DFT results

According to DFT-LDA, cubic MgCaRb₂F₆ (Fm3̄m) (at a pressure of 3 GPa) has a calculated band gap of 6.87 eV.

At the HISS level, tetragonal CdZn₂LaMg (I4̄m2) shows a calculated band gap of 0.00 eV.

According to HSE, CuAu-type InMg has a calculated band gap of 0.00 eV.

According to HSE, Co4AsP3SeS3 (R3) has a calculated band gap of 1.81 eV.

At the B3LYP level, MgZnO2 (P4/mmm) (+3% uniaxial strain along [110]) shows a calculated band gap of 3.66 eV. Measurements on MgZnO2 (alloy, P63mc) find a band gap of 4.5 eV (film).

At the GGA-PBEsol level, chalcopyrite SnZnP₂ (uniaxial strain ε = +1.6% along [001]) shows a calculated band gap of 0.72 eV. Experimentally, unstrained SnZnP2 (I-42d) has a band gap of 1.66 eV (298 K, direct).

According to HSE, orthorhombic Ti₂SeS (Imma) (remark: doubtful: it relaxed to a cell whose proportions differ from the given one's by over 8%) has a calculated band gap of 0.00 eV.

According to MS0, tetragonal HgSe (P4₂/mnm) has a calculated band gap of 0.00 eV. When HgSe (F-43m) is measured, the band gap is 0.0 eV (zero-gap material).